crystal, symmetry, system, theory, cell volume per atom [Å3/atom], experiment
Sn₂SbCl, "P-6m2, #187", -, PET-OMAD-S (machine-learned potential), 29, -
BiTeCl, "P6₃mc, #186", -, PBE+D3(BJ), 32, -
Sc₂AlGaSiO₈, "Cm, #8", -, PBEsol, 10, -
Cu3Au-type PdCu₃, -, (001) in-plane biaxial strain of -4.5%, PBEsol, 12, unstrained PdCu3 (Pm-3m): volume 12.56 Å³/atom (diffraction)
Ba₃SrBi₂, "Immm, #71", -, PBE, 45, -
HfMoCSi, "R3m, #160", -, PET-OMat-S (machine-learned potential), 14, -
In3GaN4, P-43m, +0.75% biaxial strain in the (001) plane, PBEsol, 14, -
NiFe, "R-3m, #166", (0001) in-plane biaxial strain of +1%, SevenNet-0 (machine-learned potential), 11, unstrained NiFe (P4/mmm): volume 11.49 Å³/atom (diffraction)
HgZnSSe, "R3m, #160", at 4 GPa, PBE, 23, -
Sn₃N₄, "P31c, #159", under uniaxial strain of -1.2% in the [1-100] direction, SevenNet-l3i5 (machine-learned potential), 17, -
NaNb₄O₅F, "P4/mmm, #123", (001) in-plane biaxial strain of -2%, PBEsol, 12, -
TaPtGe, "P4/nmm, #129", at 6 GPa, r²SCAN, 16, -